Task: estimate the r²SCAN+rVV10 result for orthorhombic BaMgF4 (Cmcm).
Answer: V/N 13.9 Å³ per atom
In experiments on BaMgF4 (Cmc21), the volume is 14.44 Å³/atom (100 K, diffraction).

Task: estimate the HSE06 hybrid DFT result for Ag3AuGa20S32 (I-42m).
Answer: net magnetic moment μ 0.00 Bohr magnetons per atom

Q: What does r2SCAN meta-GGA give for a (201)-oriented surface of orthorhombic Ti3Rh5 (Pbam)?
A: The r2SCAN molecular adsorption energy of H2O is -1.01 eV.

Task: estimate the r²SCAN+U result for orthorhombic Gd3FeO6 (Cmc2_1) (remark: the magnetic order is undecided).
Answer: net magnetic moment μ 0.90 Bohr magnetons per atom

Task: estimate the r2SCAN meta-GGA result for the (041) surface of Ti2Ga5 (Cmcm).
Answer: E_surf 1.44 J m-2

Task: estimate the r²SCANh result for monoclinic Ti15Sn8GeO48 (C2).
Answer: net magnetic moment μ 0.00 Bohr magnetons per atom

Task: estimate the r²SCAN+U+rVV10 result for BaY2NiO5 (Immm).
Answer: formation enthalpy -3.14 eV atom⁻¹

Q: What does r²SCAN+rVV10 give for tetragonal CuGa3As2Se2 (P-4m2)?
A: The net magnetic moment μ is 0.00 Bohr magnetons per atom.